Within r2SCAN+rVV10, Li3YPu2Te6 (C2/m, no. 12) is found to have a V/N of 29.3 Å^3/atom.
Sr2Ag2USe5 (C2/m, no. 12) was studied in r2SCAN+rVV10, where its V/N equals 26.2 Å^3/atom.
Within r2SCAN+U, CsNpBr4 (Cmcm, no. 63) is found to have a V/N of 44.2 Å^3/atom.
Within r²SCAN, Li2PbUO6 (R3, no. 146) is found to have a V/N of 12.2 Å^3/atom.
Within r²SCAN, Ho5Si3C (P6_3/mcm, no. 193) is found to have a V/N of 21.6 Å^3/atom.
Within r²SCAN, ScAl (Pbcm, no. 57) is found to have a V/N of 19.9 Å^3/atom.
CuAuSn2 (P-3m1, no. 164) was studied in r²SCAN, where its V/N equals 20.7 Å^3/atom.
Mn3RhAs4 (P2/m) was studied in r²SCAN, where its V/N equals 17.3 Å^3/atom.
Sc5Mg3 (P4/mmm, no. 123) was studied in r²SCAN, where its V/N equals 24.0 Å^3/atom.
ErNi2Si2 (I4/mmm) was studied in r²SCAN, where its V/N equals 14.5 Å^3/atom. Experimentally, ErNi2Si2 (I4/mmm) has a volume of 14.84 Å³/atom (295 K, diffraction).
Li2PrTbO2Se2 (P4mm, no. 99) was studied in r²SCAN, where its V/N equals 17.8 Å^3/atom.
Within r²SCAN, Zr2As (I4/mmm) is found to have a V/N of 19.7 Å^3/atom.
Within r2SCAN+U, Sr2NiRhO5 (Cc, no. 9) is found to have a V/N of 12.9 Å^3/atom.
BaZn(SO4)2 (P-3, no. 147) was studied in r²SCAN, where its V/N equals 13.3 Å^3/atom.
C11H19ClNNbOSi (P-1) was studied in r2SCAN+rVV10, where its V/N equals 9.9 Å^3/atom.
Rb3NaAg2H6 (P-3m1, no. 164) was studied in r²SCAN, where its V/N equals 21.2 Å^3/atom.
Within r²SCAN, LaRh5SnP2 (P4/mmm, no. 123) is found to have a V/N of 18.4 Å^3/atom.
La2MgPd4Zn3 (P-4m2, no. 115) was studied in r²SCAN, where its V/N equals 19.7 Å^3/atom.
Ca8NiAu2 (C2/m, no. 12) was studied in r²SCAN, where its V/N equals 33.6 Å^3/atom.
Sc3NbCo4 (I4/mmm) was studied in r²SCAN, where its V/N equals 15.2 Å^3/atom.
Within r²SCAN, Ba5Ag4Zn (P4/mmm, no. 123) is found to have a V/N of 34.0 Å^3/atom.
LaRu2As2 (P4/nmm, no. 129) was studied in r²SCAN, where its V/N equals 18.4 Å^3/atom.
C7H15BrN2O (P2_1, no. 4) was studied in r2SCAN+rVV10, where its V/N equals 9.7 Å^3/atom.
C12H16Br2N2Na2O7S2 (C2, no. 5) was studied in r2SCAN+rVV10, where its V/N equals 11.0 Å^3/atom. When it is measured, the volume is 11.92 Å³/atom (293 K, diffraction).